DFT results

Formula & Symmetry & System & Functional & Remark & Result & expt. \\
\hline
InPd2Ti(110) surface & Fm-3m & 6.7 Å film & r2SCAN & - & mean distance to the nearest neighbour 2.689 Å; distance between the film's outermost nuclei 4.874 Å; shortest distance between two atoms 2.663 Å & - \\
Mg2Cd4Se3Te3 & Cm & Sb substituting for Mg (next to 3 Se and 1 Te), 1 in 6 & mBEEF & - & net spin moment of the cell 1 μB; largest spin moment on one atom 0.305 μB & - \\
Ge2Lu2O7 & C2/m & point defect Cl_O (site 3 of 3), 1 in 21 & WC & doubtful: it includes the strain energy of another functional's geometry & substitution energy 3.17 eV & - \\
CaCuO2 & Cmcm & - & r2SCAN & - & density of states within about 0.2 eV of the Fermi level 0.170 states/eV per atom & - \\
Ag3As2CsRb2 & R-3m & - & LDA & doubtful: it includes the strain energy of another functional's geometry & energy of mixing from Cs3Ag3As2 and Rb3Ag3As2 in the R-3m structure -13.02 meV/atom & - \\
Au2InSr & R-3m & point defect Pb_In, 1 in 8 & WC & doubtful: it includes the strain energy of another functional's geometry & substitution energy 0.53 eV & - \\
CaRb2S4Zn2 & C2/m & - & PET-OMat-S (machine-learned potential) & - & energy of formation -1.25 eV/atom & - \\
NbVO5 & Pnma & Hf substituting for V, 1 in 4 & PBEsol & - & computed widest gap near the Fermi level 2.033 eV; computed gap between filled and empty levels 0.000 eV & - \\
SiZr2(100) surface & I4/mmm & 5.8 Å film & r2SCAN+rVV10 & - & work function 3.57 eV & - \\
Cl2K & C2/m & - & PBEsol & - & volume 30.7 Å³/atom & - \\
InRh2Ta2 & I4/mmm & - & PET-OMat-S (machine-learned potential) & - & elastic constant C44 65.14 GPa; Poisson's ratio (Hill average) 0.372 & - \\
ordered BaPt3Sn0.5Ge0.5 & C2/m & point defect Ge_i^{×}, 30-atom cell, from the pure elements & PBEsol & - & defect formation energy -0.21 eV & - \\
CuNaTe3Zr(001) surface & Pnma & 10.8 Å film & HISS & - & computed smallest direct gap 1.167 eV & - \\
Al2InPSb2 & P3m1 & - & HSE06 & - & computed band gap 0.35 eV & - \\
Cl4O2Pd3Pt & C2/m & - & HSE06 & - & computed band gap 2.27 eV & - \\
Sn2O3 & C2/m & sheet, 2 layers & HSE06+D3(BJ) & doubtful & hole mass (harmonic mean over directions) 1.093 m_e & - \\
GeMn3Sc2 & P63/mmc & - & PBEsol & - & energy of formation -0.39 eV/atom & - \\
Cu4GeNi2Sc2 & C2/m & - & LDA & doubtful: it includes the strain energy of another functional's geometry & energy of formation -0.32 eV/atom & - \\
AlZn3(110) surface & P4/mmm & 7.8 Å film & r2SCAN & - & density of states within about 0.2 eV of the Fermi level 0.379 states/eV per atom & - \\
FeNiGe & P-62m & - & HSE06 & - & density of states within about 0.4 eV of the Fermi level 0.288 states/eV per atom; spin polarisation near the Fermi level -12.89 %; largest spin moment on one atom 3.096 μB & - \\
ordered BaMg0.75Zn0.25 & P4/mmm & point defect Ga_Zn, 1 in 4 & r2SCAN & - & substitution energy -0.49 eV & - \\
Mn2O6Ti & P-31m & point defect O_i^{×}, 27-atom cell & PBEsol & not the ground state & net spin moment of the cell 18 μB; largest spin moment on one atom 2.442 μB & - \\
TaB2 & P-3m1 & Zn substituting for Ta, 1 in 18 & HSE06 & doubtful: it includes the strain energy of another functional's geometry & substitution energy 2.67 eV & - \\
full-Heusler Co2FeSi & - & - & PBEsol & - & density of states within about 0.4 eV of the Fermi level 1.109 states/eV per atom; spin polarisation near the Fermi level -66.33 %; largest spin moment on one atom 2.733 μB & ordered moment = 2.6 μB (L2_1 full Heusler, for Fe, 300 K, XMCD at L2) \\
N6Sr(010) surface & Fddd & 11.5 Å film & r2SCAN & - & computed band gap 3.92 eV & - \\
Au5Sn4(110) surface & I4/m & 14.4 Å film & PBEsol & - & surface energy 0.44 J/m2 & - \\
Cl2I4Rb2Th & C2/m & - & r2SCAN & - & lattice constant a 13.47 Å; lattice constant b 8.590 Å; lattice constant c 6.677 Å & - \\
tetragonal perovskite Cl3CsSr(100) surface & - & 15.5 Å film & HSE12s & - & ionization energy 7.86 eV & - \\
K2IrBr6 & C2/m & (001) surface, 17.8 Å film & r2SCAN+rVV10 & - & net moment 0.11 μB/atom & - \\
C3GeSi & Cm & point defect Vac_C^{×} (next to 3 C), 50-atom cell & LDA & - & density of states within about 0.4 eV of the Fermi level 0.159 states/eV per atom & - \\
Cd3Sb3Tl2 & P-1 & point defect Pb_Sb (next to 3 Cd and 1 Sb), 1 in 12 & PBEsol & - & computed gap between filled and empty levels 0.000 eV & - \\
Ba2N(11-20) surface & R-3m & 7.9 Å film & LDA & - & work function 2.16 eV & - \\